First-principles data

LDA run on GeSi₄C₄Sn [P3m1], under an applied pressure of 6 GPa finished: density of states within about 0.2 eV of the Fermi energy = 0.194 states/eV per atom
SevenNet-l3i5 (machine-learned potential) run on ScGaN₂ [P4/mmm] finished: formation energy per atom = -0.96 eV atom⁻¹
r²SCAN run on fluorite-type SrBr₂ finished: VRH Poisson's ratio = 0.342, longitudinal sound velocity vl (polycrystalline) = 3.386 km s⁻¹, shear sound speed (polycrystalline) = 1.658 km s⁻¹, Debye characteristic temperature from elastic data = 171.4 K
PET-OMat-S+D3(BJ) (machine-learned potential) run on WMoSe₂Te₂ [P6̄m2] finished: incompressibility = 55 GPa
HSE06 run on TiSn2S4Se2, sheet finished: calculated energy gap = 1.04 eV
r²SCAN run on La₃Ag₃Si₂Ge [P6̄], biaxially strained by -0.5% in the (0001) plane finished: lattice strain Δd/d0 of the (0001) planes = 0.385 %
GGA-PBE run on fcc Ti finished: mean atomic volume = 17.3 Å3/atom; vs expt.: Ti (P63/mmc): volume = 17.66 Å³/atom (diffraction)
GGA-PBE run on ScIn₂GaO₆ [R3], biaxially strained by -2.4% in the (0001) plane finished: mean atomic volume = 11.8 Å3/atom